First-principles data

Formula; Space group; Case; Functional; Remark; Volume per atom [A^3/atom]; observed
trigonal SiGeS₄; P3̄m1, No. 164; -; DFT (LDA); -; 18.1; -
SrCoGaO6; P-31c; -; DFT (r2SCAN); -; 13.0; -
orthorhombic BaSrPdAg₃Ga₄; I2₁2₁2₁, No. 24; +4.5% uniaxial strain along [001]; hybrid DFT (HSE06); -; 22.7; -
rhombohedral Sr₂CaLaNi₈; R3m, No. 160; at 4 GPa; MACE-MPA-0 (machine-learned potential); -; 16.0; -
tetragonal Ni₂Cu₂Al₃; I4mm, No. 107; +2.4% biaxial strain in the (001) plane; DFT (r2SCAN); -; 12.3; -
trigonal SnGeTe₃; P3̄1m, No. 162; -1% biaxial strain in the (0001) plane; rev-vdW-DF2; -; 31.3; -
indium(III) antimonide-I; -; -; TPSS; -; 35.9; volume = 33.85 Å³/atom (diffraction)
orthorhombic Ba₃Ni; Cmmm, No. 65; -; r²SCAN+rVV10; -; 47.5; -
trigonal CsCdCoH₆; P312, No. 149; at 12 GPa; PET-OMat-S (machine-learned potential); -; 10.9; -
In5CN4; I4/m; +1.5% biaxial strain in the (110) plane; GFN1-xTB (tight binding); -; 14.7; -
trigonal AgLi₂LaBi₂; P3̄m1, No. 164; -; optB86b-vdW; -; 24.0; -
trigonal NbMo₂Se₄Te₂; P3m1, No. 156; -; r²SCAN+rVV10; -; 23.4; -
RhCu6; Fmmm; -; MACE-MPA-0 (machine-learned potential); -; 12.6; -
hexagonal CaIrO₃ (calcium iridate); P6₃22, No. 182; at 2 GPa; mBEEF; -; 13.5; CaIrO3 (Cmcm) at ambient pressure: volume = 11.30 Å³/atom (100 K, diffraction)
CuAg7; Fm-3m; +2% biaxial strain in the (100) plane; EAM (force field); -; 16.8; -
monoclinic CoFe₂Se₄; C2/m, No. 12; -; vdW-DF2; doubtful; 18.7; -
Lu2Fe2O3Se2; I4/mmm; -; DFT (r2SCAN); doubtful; 15.6; -
rhombohedral Ru₃CuGa₄; R3̄m, No. 166; at 8 GPa; DFT (PBEsol); -; 12.9; -
trigonal Hf₄SnS₃Se₇; P3m1, No. 156; +0.8% uniaxial strain along [1-100]; rev-vdW-DF2; -; 24.4; -
tetragonal YAlTa₂O₈; I4̄, No. 82; -; SevenNet-l3i5 (machine-learned potential); -; 11.1; -
monoclinic Sr₂MnN₂O₈; C2/m, No. 12; -; DFT (r2SCAN); -; 13.4; -
trigonal PdPtAu₇; P3̄1m, No. 162; -; DFT (r2SCAN); -; 17.0; -
orthorhombic Sr₂AuZn₃; Imm2, No. 44; -; WC; -; 23.9; -
orthorhombic WPd₃Rh₅; Imm2, No. 44; -; hybrid DFT (HSE06); -; 14.0; -
cubic Cs₂RbAsF₆; Fm3̄m, No. 225; -; DFT (r2SCAN); -; 20.9; -
cubic Co₄N (tetracobalt nitride); Pm3̄m, No. 221; -2% uniaxial strain along [001]; DFT (PBEsol); -; 9.8; -
3C-aluminium nitride; -; at 6 GPa; DFT (LDA); -; 9.9; AlN (P63mc) at ambient pressure: volume = 10.43 Å³/atom (diffraction)
hexagonal MoWN₄; P6̄m2, No. 187; -; CHGNet 0.3.0 (machine-learned potential); -; 9.7; -
In8N3As4Bi; P3m1; -; DFT (r2SCAN); -; 24.3; -
monoclinic LaY₃Si₄; Pm, No. 6; Amm2 order with 39% unlike pairs; DFT (r2SCAN); -; 22.8; -
hexagonal HfCuIn; P6̄2m, No. 189; +0.5% biaxial strain in the (0001) plane; DFT (r2SCAN); -; 18.0; -
tetragonal CsSrBi; P4/nmm, No. 129; at 1 GPa; DFT (r2SCAN); -; 47.7; -